First-principles data

mBJ predicts that SnGeSiO6 in P2 has a calculated lowest direct band-gap energy E_dir of 5.144 eV.
r²SCAN0+D4 gives antimony trisulfide in R-3m (-1.5% biaxial strain in the (0001) plane) (remark: doubtful: it includes the strain energy of another functional's geometry) an E_strained − E_unstrained of 1.551 meV per atom.
PBEsol predicts that In2GaAlN4 in P3m1 (-1% biaxial strain in the (0001) plane) has a conduction-band effective mass of 0.09 mₑ.
r²SCAN predicts that In2Ga2P3Sb in Cm (remark: doubtful: it includes the strain energy of another functional's geometry) has an E_f of -0.32 eV per atom.
PBE predicts that CoZnOTe in R3m (+0.5% biaxial strain in the (0001) plane) has a density of states within about 0.2 eV of the Fermi energy of 0.528 states/eV per atom, a ⟨vF⟩ of 2.286 10⁵ m/s, an E_strained − E_unstrained of 0.364 meV per atom and a half-trace of the in-plane stress tensor (compression negative) of 0.732 GPa.
PBE predicts that Y2ScInN4 in R-3m (+2% biaxial strain in the (10-10) plane) has a calculated VBM–CBM gap of 0.76 eV.
PBEsol gives Ag3PS4 in I-42m a conduction-band effective mass of 0.18 mₑ.
PBEsol gives RuRhCo2 in P3m1 (-1.5% biaxial strain in the (0001) plane) an average volume per atom of 11.9 Å³/atom.
PBE gives HfSn3O8 in Pmmm (+2.25% shear strain between [100] and [001]) an average nearest-neighbor distance ⟨dNN⟩ of 2.085 angstrom, a minimum first-shell distance around Hf of 2.087 angstrom and a distance from Hf to its farthest first-shell neighbor of 2.098 angstrom.
PBE gives Co10NiCu in P3m1 (-1.6% biaxial strain in the (0001) plane) an average volume per atom of 10.8 Å³/atom.
TPSS gives cubic gallium antimonide (+3% uniaxial strain along [111]) a minimum optical phonon frequency ω_min at the Γ point (imaginary modes negative) of 203.3 cm⁻¹.
MACE-MPA-0 (machine-learned potential) predicts that GePb5C5Sn in Cm has an E_f of 1.18 eV per atom.
PBE+U gives TiSiO4 in F-43m (remark: doubtful) a conduction-band effective mass of 5.00 mₑ.
LDA predicts that D019 yttrium trialuminide has an average volume per atom of 18.6 Å³/atom.
SevenNet-l3i5 (machine-learned potential) predicts that Th2Ag in I4/mcm has a C11 of 86.52 GPa, a C12 of 75.26 GPa, a C13 of 61.65 GPa, a C33 of 108.8 GPa and a C44 of 13.48 GPa.
PBEsol predicts that Ti3Ta3Al2C4 in P3m1 (-0.5% biaxial strain in the (10-10) plane) has an average volume per atom of 12.6 Å³/atom.
MACE-MPA-0 (machine-learned potential) predicts that cobalt monoboride in Cmcm has an average volume per atom of 7.9 Å³/atom. When CoB (Pnma) is measured, the volume is 7.86 Å³/atom (diffraction).
r²SCAN gives MgPbSn in Fmmm a theoretical density of 7.332 g/cc, an average nearest-neighbor distance ⟨dNN⟩ of 3.092 angstrom, a lattice parameter a of 6.063 angstrom, a length of lattice vector b of 10.00 angstrom, a cell parameter along the c axis of 10.46 angstrom and a mean Mg-site bond distance (CN = 10) of 3.104 angstrom.
PBE gives MgZnSc4O8 in F-43m a minimum optical phonon frequency ω_min at the Γ point (imaginary modes negative) of 118.4 cm⁻¹, an ε∞ (isotropic average) of 4.234, a n∞ (orientational average) of 2.058 and a linear birefringence (e-ray index minus o-ray index) of 0.000.
LDA predicts that MoVS4 in P-3m1 (-0.5% uniaxial strain along [1-100]) has a density of states within about 0.4 eV of the Fermi energy of 0.389 states/eV per atom and a highest spin moment of any atom of 0.000 Bohr magnetons.
PBE gives Pd4Ni3 in R-3m (+3% biaxial strain in the (0001) plane) a density of states within about 0.2 eV of the Fermi energy of 1.517 states/eV per atom, a spin polarization near EF of -70.36 % and a highest spin moment of any atom of 0.910 Bohr magnetons.
r²SCAN predicts that In2GaAlS5O in Cm has an average volume per atom of 19.3 Å³/atom.
PBEsol predicts that Hf2ZrSe4Te2 in C2/m (+3.6% biaxial strain in the (100) plane, other dimensions held) has a calculated VBM–CBM gap of 0.00 eV.
PBE predicts that wurtzite AlN in P63mc (at 3 GPa) has a lattice parameter a of 3.116 angstrom, a cell parameter along the c axis of 4.990 angstrom, a theoretical density of 3.245 g/cc, an average nearest-neighbor distance ⟨dNN⟩ of 1.893 angstrom and a minimum distance from Al to any other atom of 1.893 angstrom. Experimentally, AlN (hcp, P63mc) at ambient pressure has a = 3.11, c = 4.975 Å. Experimentally, AlN (wurtzite, P63mc) at ambient pressure has a density of 3.26 g/cm³ (300 K).
PBE predicts that PtZn in P63/mmc has an average volume per atom of 17.4 Å³/atom. Experimentally, PtZn (P4/mmm) has a volume of 14.40 Å³/atom (diffraction).
SevenNet-l3i5 (machine-learned potential) gives AuHg3 in P63/mmc (remark: doubtful: it includes the strain energy of another functional's geometry) an E_f of 0.14 eV per atom.
MACE-MPA-0+D3(BJ) (machine-learned potential) gives ScGa2AlO6 in R3 an average volume per atom of 10.0 Å³/atom.
revPBE+D3(BJ) gives Cs2FCl in R-3m an E_f of -2.39 eV per atom.
PBEsol predicts that β-NaFeO2-type zinc germanium nitride (+3% biaxial strain in the (001) plane) has a distance from Ge to its farthest first-shell neighbor of 1.908 angstrom and an out-of-plane strain normal to (001) of -1.523 %.
r²SCAN gives HfV4C3 in P63/mmc (+1% uniaxial strain along [0001]) an average volume per atom of 11.2 Å³/atom.
PBEsol predicts that Na2SnCPO7 in P21/m has an E_f of -1.90 eV per atom.
optB88-vdW predicts that ordered Ge0.5Si0.5O2 in C2 has a conduction-band effective mass of 1.50 mₑ.